DFT results

YTaBr2Cl6 [P1], +0.5% uniaxial strain along [001] | PET-MAD-S 1.6+D3(BJ) (machine-learned potential) | average volume per atom: 29 Å³/atom
Ga2TeSe [P-3m1], +2% biaxial strain in the (0001) plane | PBE+D3 (remark: doubtful: the gap is so narrow that the bands may be crossed or inverted) | theoretical E_gap: 0.1 eV; vs lab value: GaTe0.5Se0.5 (alloy, monoclinic, C2/m): band gap 1.8 eV (nanostructure, photoluminescence)
MgZn2O3 [Cm], +0.8% biaxial strain in the (001) plane | LDA | strain energy: 0.871 meV atom⁻¹ | half-trace of the in-plane stress tensor (compression negative): 1.708 GPa
Mn3ZnN [Pm-3m] | LDA (remark: not the ground state) | density of electronic states g(E) within roughly 0.2 eV on either side of the Fermi level: 0.875 states/eV per atom | spin polarization near the Fermi level: -16.97 % | largest atomic spin magnetic moment: 1.295 Bohr magnetons; vs lab value: ordered moment 1 μB (cubic, for Mn, 4.2 K, Mn II site)
Ta2W3N5 [Cm] | r2SCAN | theoretical E_gap: 0.0 eV
zinc-blende cadmium selenide | HSE06@PBE | theoretical E_gap: 1.4 eV; vs lab value: band gap 1.7 eV (sphalerite, 300 K, direct)
CoNi3Cu2Sn6 [P-3m1] | MACE-MPA-0 (machine-learned potential) | bulk elastic modulus: 94 GPa
BiSbSe3 [C2] | PBE | harmonic mean of the directional hole effective masses: 0.632 mₑ
Pd2GeSi [P21/m], keeping the Ni2GeSi lattice | PBEsol | density of electronic states g(E) within roughly 0.2 eV on either side of the Fermi level: 0.185 states/eV per atom
AgCuPdSn [F-43m], keeping the AgCuNiSn lattice | PBEsol | average distance from each atom to its closest neighbor: 2.679 Å | mean bond length between the Pd site and its 8 nearest neighbours: 2.679 Å
GeSiC2 [R3m] | PBE | crystal density: 4.567 g cm⁻³ | average distance from each atom to its closest neighbor: 1.915 Å | a: 3.176 Å | c: 15.57 Å | mean bond length between the Ge site and its 4 nearest neighbours: 1.973 Å
perovskite potassium trifluorozincate, -2.25% uniaxial deformation along [001], cell otherwise fixed | PBE | average electron effective mass: 0.45 mₑ
Zr2Fe3Ge [P63/mmc], -3.6% (0001) biaxial strain | PBE | density of electronic states g(E) within roughly 0.4 eV on either side of the Fermi level: 0.580 states/eV per atom | spin polarization near the Fermi level: -4.53 % | largest atomic spin magnetic moment: 1.648 Bohr magnetons
SrAsFeMnO6 [R3] | PBE+U (remark: not the ground state) | net magnetic moment μ: 0.8 μB per atom
Ag2PbAsI [P3m1], +0.75% biaxial strain in the (0001) plane | MACE-MPA-0 (machine-learned potential) | strain energy: 0.486 meV atom⁻¹ | half-trace of the in-plane stress tensor (compression negative): 0.349 GPa
TiNbO4 [I-4m2] | PBEsol (remark: doubtful: it includes the strain energy of another functional's geometry) | energy per atom referenced to the Pmn21 structure: 25.92 meV atom⁻¹